According to r2SCAN meta-GGA, tetragonal dimolybdenum nitride has a spin polarisation of the current, negative for the minority spin of 0.00 %, a lowest plasma frequency of any direction of 5.04 eV, a highest plasma frequency of any direction of 5.34 eV, a resistivity times mean free path of 8.3 10⁻¹⁶ Ω m², a resistivity times mean free path, along the best axis of 8.0 10⁻¹⁶ Ω m² and a resistivity times mean free path, along the worst axis of 8.9 10⁻¹⁶ Ω m².

According to r2SCAN+U, tetragonal vanadium(IV) oxide (VO₂) (P4/nmm) has a bulk modulus of 75 GPa. As measured, VO2 (monoclinic M1, P21/c) has a bulk modulus of 194 GPa (single crystal, 300 K, single-crystal XRD equation of state).